DFT-LDA gives Pb3S2Te (Cmcm) a volume per atom of 28 A^3/atom. As measured, unstrained ScN (Fm-3m) has a volume of 10.94 Å³/atom (diffraction). AM05 predicts that rock-salt scandium nitride (Fm-3m) (+2% uniaxial strain along [001]) has a volume per atom of 11 A^3/atom. In the lab, ZnSe (F-43m) shows a volume of 22.76 Å³/atom (diffraction). r2SCAN meta-GGA gives rock-salt zinc selenide a volume per atom of 19 A^3/atom. DFT (PBE) gives GeSiO4 (C2221) a volume per atom of 15 A^3/atom. PET-MAD-S 1.6+D3(BJ) (machine-learned potential) predicts that LiBiWO6 (Imma) has a volume per atom of 16 A^3/atom. Experimentally, unstrained PtFe3 (Pm-3m) has a volume of 12.97 Å³/atom (diffraction). MACE-MPA-0 (machine-learned potential) predicts that L12-ordered PtFe3 (-1.2% biaxial strain in the (001) plane) has a volume per atom of 13 A^3/atom. DFT (PBE) gives AlGa5N6 (R3) (-1.6% uniaxial strain along [0001]) a volume per atom of 11 A^3/atom. DFT (PBE) gives Be2NiZnAl2 (Pm) (at 4 GPa) a volume per atom of 13 A^3/atom. DFT (PBEsol) predicts that GaAlIn2N4 (P3m1) (-0.8% uniaxial strain along [11-20]) has a volume per atom of 13 A^3/atom. MACE-MPA-0 (machine-learned potential) gives In3PAsSb (Cm) (-1.2% biaxial strain in the (001) plane) a volume per atom of 30 A^3/atom. AM05 predicts that Pb2SSe (P-4m2) has a volume per atom of 38 A^3/atom. SevenNet-l3i5 (machine-learned potential) predicts that ZnCdSe2 (R3m) (+4.5% biaxial strain in the (0001) plane) has a volume per atom of 28 A^3/atom.